Computed values

## rock-salt calcium telluride (#225), under uniaxial strain of +2% in the [001] direction, other dimensions fixed
GGA-PBEsol results
energy relative to the unstrained cell: 3.248 meV/atom
uniaxial stress, positive in tension: 1.654 GPa

## TiTaPt2Si4 (P2/m)
GGA-PBE results
volume: 15.3 Å³/atom

## NiPt3Si4 (Pm)
MACE-MPA-0 (machine-learned potential) results
bulk modulus: 179 GPa

## Rb$_{2}$LiBiCl$_{6}$ (#123), same cell size and shape as Cs$_{2}$LiBiCl$_{6}$
DFT-LDA results
hole mass (harmonic mean over directions): 0.215 m_e

## ZnSnO2 (P21/m)
mBJ results
remark: doubtful
hole mass (harmonic mean over directions): 1.496 m_e

## Ba$_{2}$TiTaO$_{6}$ (#123)
MACE-MPA-0 (machine-learned potential) results
lowest optical phonon at the zone centre (negative if imaginary): 96.78 cm⁻¹

## Fe$_{3}$In$_{2}$ (#166), biaxial ε$_{∥}$ = -0.5%, (0001) plane
GGA-PBEsol results
volume: 15.1 Å³/atom

## AgGeF6 (P-1), on the lattice of AgSnF6
PW91 results
calculated band gap: 0.00 eV

## NbWS$_{4}$ (#8)
r²SCAN+D3(BJ) results
lattice constant a: 12.21 Å
lattice constant b: 3.255 Å
lattice constant c: 5.650 Å
density: 6.062 g/cm³
mean distance to the nearest neighbour: 2.416 Å
β of the conventional cell: 98.96 °

## Co$_{2}$PtSi$_{6}$ (#164)
r²SCAN results
formation energy: -0.42 eV/atom

## Fe$_{2}$Co$_{2}$N (#123), under biaxial strain of +1.6% in the (001) plane, other dimensions fixed
r²SCAN results
calculated band gap: 0.00 eV

## ordered FeSn$_{0.25}$Ge$_{1.75}$ (#38), under biaxial strain of +2% in the (100) plane, other dimensions fixed
DFT-LDA results
density of states within about 0.4 eV of the Fermi level: 0.556 states/eV per atom
spin polarisation near the Fermi level: -22.87 %
largest spin moment on one atom: 1.619 μB

## Cd$_{4}$CCl$_{4}$ (#139)
GGA-PBEsol results
formation energy: -0.31 eV/atom

## zirconium germanate (ZrGeO$_{4}$) (#65)
GGA-PBE results
remark: doubtful: it includes the strain energy of another functional's geometry
formation energy: -2.42 eV/atom

## Zr3AlC2 MAX phase (P63/mmc)
GGA-PBE results
formation energy: -0.81 eV/atom

## Fe$_{7}$Ni (#12), +1.6% [100] uniaxial strain
LDA (VWN) results
calculated band gap: 0.00 eV

## ScGa2AlO6 (R3)
SevenNet-0 (machine-learned potential) results
bulk modulus: 198 GPa

## SrCa2F6 (I4/mmm), +2% biaxial strain in the (001) plane
r²SCAN+D3(BJ) results
hole mass (harmonic mean over directions): 2.086 m_e
energy relative to the unstrained cell: 5.909 meV/atom
mean in-plane stress, positive in tension: 3.267 GPa

## TiVO$_{4}$ (#26), under biaxial strain of +2% in the (001) plane, other dimensions fixed
GGA-PBE results
density of states within about 0.4 eV of the Fermi level: 0.220 states/eV per atom
spin polarisation near the Fermi level: 78.46 %
largest spin moment on one atom: 1.020 μB
energy relative to the unstrained cell: 8.495 meV/atom
mean in-plane stress, positive in tension: 4.685 GPa

## rock-salt erbium monosulfide
GGA-PBE results
remark: not the ground state
formation energy: -2.13 eV/atom

## GaAl$_{5}$PAs$_{5}$ (#156), biaxial ε$_{∥}$ = -2.25%, (0001) plane
SevenNet-l3i5 (machine-learned potential) results
energy relative to the unstrained cell: 5.200 meV/atom
mean in-plane stress, positive in tension: -2.091 GPa

## NaAgGeS$_{3}$ (#4)
PBE+D3(BJ) results
volume: 23.7 Å³/atom

## CuAl2-type chromium diantimonide, AFM, alternating (110) planes
GGA-PBEsol results
magnetic moment: 0.00 μB/atom
experimental value: CrSb2 (I4/mcm): saturation moment per atom = 0.4 μB (saturation moment)

## BAl$_{3}$As$_{3}$Sb (#46)
SevenNet-0 (machine-learned potential) results
volume: 22.1 Å³/atom